DFT results

compound, symmetry, functional, cell volume per atom [Å³ per atom], experiment
emplectite (BiCuS2), -, HSEsol, 21, volume = 21.85 Å³/atom (diffraction)
CsGaSn2Te6, P1, r2SCAN+rVV10, 38, -